Hf$_{3}$VS$_{4}$Se$_{4}$ (Pm, monoclinic), 2D sheet, 2 layers; BEEF-vdW; magnetization M: 0.09 μ_B/atom
Ru$_{2}$IrSi$_{3}$ (P4/mmm, tetragonal), (1 0 1) surface, 5.6 Å film; HSEsol (remark: doubtful: it includes the strain energy of another functional's geometry); E$_{surf}$: 2.17 J/m2
rubidium cobalt trichloride (RbCoCl$_{3}$) (P6$_{3}$/mmc, hexagonal), Co-site Bi (Bi$_\text{Co}$), 1 in 6; PBEsol+U; density of electronic states g(E) within roughly 0.4 eV on either side of the Fermi level: 0.278 states/eV per atom; spin polarisation of the electronic states near the Fermi level: -99.80 %; total spin magnetic moment of the cell: 14 μ_B; largest local spin magnetic moment μ$_{spin}$: 2.630 μ_B
MgC2 (P42/mnm), Ta substituting for Mg, 1 in 16; PBEsol; calculated widest DOS gap near the Fermi level E$_{F}$: 1.347 eV; calculated energy separation between the highest filled and lowest empty states: 0.182 eV
platinum digermanide (PtGe$_{2}$) (P$\bar{1}$, triclinic); HSE12s; density of electronic states g(E) within roughly 0.4 eV on either side of the Fermi level: 0.347 states/eV per atom
CaPdAuGa2, (100) film, about 8 Å thick (on the ordered crystal's own axes); vdW-DF3-opt1 (remark: doubtful); density of electronic states g(E) within roughly 0.2 eV on either side of the Fermi level: 0.649 states/eV per atom
In2AlGa5As6Sb2 (P3m1), middle pair; PBEsol; energy of the pair relative to the two isolated defects: -0.152 eV
In6Se3S5 (R3m), N substituting for S (site 1 of 3), 1 in 10; r2SCAN+D4+SOC; density of electronic states g(E) within roughly 0.4 eV on either side of the Fermi level: 0.144 states/eV per atom
CaAgGe$_{2}$, film, in (010) orientation,, about 8 Å thick (on the ordered crystal's own axes); v2-sregTM; density of electronic states g(E) within roughly 0.2 eV on either side of the Fermi level: 0.451 states/eV per atom
Li$_{2}$CaHfF$_{8}$ (I$\bar{4}$, tetragonal), neutral H interstitial (H$_\text{i}$), 24-atom cell, from the pure elements; r²SCAN; formation enthalpy: 2.73 eV
Mn3Pt (Pm-3m); r²SCAN; density of electronic states g(E) within roughly 0.4 eV on either side of the Fermi level: 1.095 states/eV per atom; spin polarisation of the electronic states near the Fermi level: 28.16 %; largest local spin magnetic moment μ$_{spin}$: 3.072 μ_B; vs experiment: ordered moment = 3 μB (for Mn, give or take 0.3, at 77 K, by neutron diffraction, on a powder)
LaRhGe (P6$_{3}$/mmc, hexagonal), (11$\bar{2}$0) surface, 6.4 Å film; optB88-vdW; density of electronic states g(E) within roughly 0.2 eV on either side of the Fermi level: 1.012 states/eV per atom
Ca$_{4}$Bi$_{2}$Sb (I$\bar{4}$2d, tetragonal), Bi-site In (In$_\text{Bi}$), 1 in 8; r²SCAN; lattice parameter a: 9.625 Å; cell parameter along the c axis: 9.643 Å; ΔV$_{atom}$/V$_{atom}$: 1.340 %
Rh$_{2}$CuAl (P4/mmm, tetragonal), Al-site Ga (Ga$_\text{Al}$), 1 in 8; PET-OMat-S (machine-learned potential); energy of substitution: 0.72 eV
Y$_{5}$SiTe$_{5}$ (C2/m, monoclinic); BEEF-vdW (remark: doubtful: it includes the strain energy of another functional's geometry); formation enthalpy: -1.31 eV/atom
LaThPt$_{4}$Si$_{4}$ (C2/m, monoclinic), neutral Pt-on-Si antisite (Pt$_\text{Si}$) (site 2 of 2), 30-atom cell; HSE12s; density of electronic states g(E) within roughly 0.4 eV on either side of the Fermi level: 0.407 states/eV per atom
La$_{6}$AuAg$_{2}$ (P$\bar{3}$m1, trigonal), (10$\bar{1}$0) surface, 9.4 Å film; MS1; density of electronic states g(E) within roughly 0.2 eV on either side of the Fermi level: 1.254 states/eV per atom
Ti$_{3}$Mo$_{2}$Co (P4/mmm, tetragonal); optB88-vdW; density of electronic states g(E) within roughly 0.2 eV on either side of the Fermi level: 1.148 states/eV per atom; spin polarisation of the electronic states near the Fermi level: -1.13 %; largest local spin magnetic moment μ$_{spin}$: 0.306 μ_B
GaAl2B2N5 (Imm2), (010) surface, 21.4 Å film; LDA; E$_{vac}$ − E$_{VBM}$: 4.56 eV
HfZr2Se3Te3 (P3m1), S substituting for Te (site 3 of 3), 1 in 12; optPBE-vdW; density of electronic states g(E) within roughly 0.4 eV on either side of the Fermi level: 0.238 states/eV per atom
Sc$_{2}$Pd$_{2}$Ga (Immm, orthorhombic), (0 0 1) surface, 11.5 Å film; r²SCAN; E$_{surf}$: 1.39 J/m2
nickel molybdate (NiMoO$_{4}$) (Cmcm, orthorhombic); PET-OMat-S (machine-learned potential); bulk modulus B$_{0}$: 65 GPa
Ba4Ru4AsP3F4 (I4mm); PBEsol; formation enthalpy: -1.99 eV/atom
cesium strontium bromide (CsSrBr$_{3}$) (R$\bar{3}$, rhombohedral), (11$\bar{2}$0) surface, 8.1 Å film; sX-LDA; electron affinity (EA): 2.46 eV
La$_{2}$Au$_{3}$Al$_{4}$Ge (P$\bar{4}$m2, tetragonal); HSE06; density of electronic states g(E) within roughly 0.4 eV on either side of the Fermi level: 0.317 states/eV per atom
Ti$_{2}$CuAl$_{3}$ (R$\bar{3}$m, rhombohedral), neutral Cu monovacancy (V$_\text{Cu}$), 48-atom cell, from the pure elements; PET-OMat-S (machine-learned potential); formation enthalpy: 1.58 eV
CoNi$_{2}$Al$_{2}$ (R$\bar{3}$m, rhombohedral), (10$\bar{1}$1) surface, 9.1 Å film; HSE12s; magnetization M: 0.62 μ_B/atom
Sc$_{2}$SeS (R3m, rhombohedral), (11$\bar{2}$0) surface, 7.3 Å film; PBEsol; work function: 3.32 eV
BiSbSTeSe (Cm, monoclinic); PET-OMat-S+D3(BJ) (machine-learned potential); formation enthalpy: -0.28 eV/atom
RaCd$_{2}$P$_{2}$ (P$\bar{3}$m1, trigonal); PET-MAD-S 1.6 (machine-learned potential); min. optical phonon freq. at Γ (imag. as negative): 53.42 cm^-1
distrontium silicide (Sr$_{2}$Si) (Pnma, orthorhombic), (1 1 0) surface, 4.3 Å film; PBEsol+D3(BJ); calculated electronic band gap: 0.38 eV
CaInO2Cl (C2/m); PBEsol; V/N: 18.0 Å³/atom